* SrAuSi3 (space group #107): MACE-MPA-0 (machine-learned potential) volume 19.8 Å³/atom
* ZrTiSi4 (space group #11): DFT-PBE volume 15.6 Å³/atom
* W2Mo (space group #69): MACE-MPA-0 (machine-learned potential) volume 15.9 Å³/atom
* NbP (space group I41md): DFT (LDA) volume 15.4 Å³/atom
* Sr2TiSnO6 (space group #87): revPBE volume 13.4 Å³/atom
* rock salt manganous oxide (space group #225): DFT-PBE (remark: not the ground state) volume 11.0 Å³/atom; vs experiment: volume 10.97 Å³/atom (diffraction)
* Co (cobalt metal) (space group #227): MEAM (force field) volume 11.5 Å³/atom; vs experiment: Co (Fm-3m): volume 11.13 Å³/atom (diffraction)
* Ti2SiSn (space group #31): PET-MAD-S 1.6 (machine-learned potential) volume 17.7 Å³/atom
* HgMgZn2S2Se2 (space group P1): PET-OMat-S+D3(BJ) (machine-learned potential) volume 23.3 Å³/atom
* LaNiBN (space group P4/nmm): DFT-PBE volume 13.2 Å³/atom; vs experiment: volume 13.29 Å³/atom (diffraction)
* Ge2SSe (space group #11): rev-vdW-DF2 volume 22.3 Å³/atom
* Ca2HfRuO6 (space group I4/m): MACE-MPA-0 (machine-learned potential) volume 12.5 Å³/atom
* Cr4FeRu3N2 (space group #139): MACE-MPA-0 (machine-learned potential) volume 10.9 Å³/atom
* Li3Sb (trilithium antimonide) (space group #194): PET-OMat-S (machine-learned potential) volume 19.8 Å³/atom; vs experiment: volume 19.88 Å³/atom (diffraction)
* δ-titanium(II) hydride: DFT-r2SCAN volume 7.1 Å³/atom; vs experiment: volume 7.42 Å³/atom (diffraction)
* ZrScAg5Hg (space group #38): MACE-MPA-0 (machine-learned potential) volume 19.3 Å³/atom